| Formula | Space group | Method | Cell volume per atom [A^3/atom] | experimental value |
|---|---|---|---|---|
| VC | Immm, orthorhombic | DFT-PBE | 9.0 | VC (Fm-3m): volume = 9.14 Å³/atom (diffraction) |